Calculated properties

At the PET-OMAD-S+D3(BJ) (machine-learned potential) level, Na3Cl2I (#164) (remark: without LO-TO splitting) shows a maximum zone-center phonon frequency (no LO-TO splitting) of 226 1/cm.

According to GGA-PBEsol, BaNCSCl (P21/m) has a unit-cell parameter a of 5.819 Å, a length of lattice vector b of 4.586 Å, a unit cell dimension c of 8.585 Å, a density of 3.389 g/cm^3, a nearest-neighbor distance averaged over all atoms of 1.992 Å and an interaxial angle β in the conventional cell of 99.01 deg. In the lab, it shows a = 5.886, b = 4.658, c = 8.644 Å (single crystal, single-crystal X-ray diffraction, on the paper's own axes).

At the r2SCAN+rVV10 level, a 2D form of MoSTe (remark: doubtful) shows an ionization potential (IP) of 6.1 eV.

According to r²SCAN, a (11-20)-oriented surface of TiS (titanium monosulfide) (#187) (11.2 Å film) (remark: doubtful: it includes the strain energy of another functional's geometry) has a surface energy of 1.9 J m-2.

At the GGA-PBEsol level, a (11-20)-oriented surface of K4ZnP2 (#166) (13.9 Å film) shows a surface energy of 0.3 J m-2.

At the MEAM (force field) level, MnFe2 (#164) shows a Voigt–Reuss–Hill shear modulus of 77.25 GPa, a Hill-averaged Young's modulus of 197.3 GPa, a stiffness matrix element C11 of 259.5 GPa, a stiffness matrix element C12 of 79.30 GPa, a stiffness matrix element C13 of 83.79 GPa and a stiffness matrix element C33 of 318.9 GPa.

At the PBE+D3(BJ) level, a neutral P vacancy in AlPS2Se2 (P-4) (24-atom cell) (remark: doubtful) shows a total spin moment per cell of 0.483 Bohr magnetons and a maximum atom-resolved spin moment of 0.061 Bohr magnetons.

At the GGA-PBEsol level, a (11-20)-oriented surface of δ-tungsten mononitride (8.5 Å film) shows a density of states within about 0.2 eV of the Fermi energy of 0.536 states/eV per atom.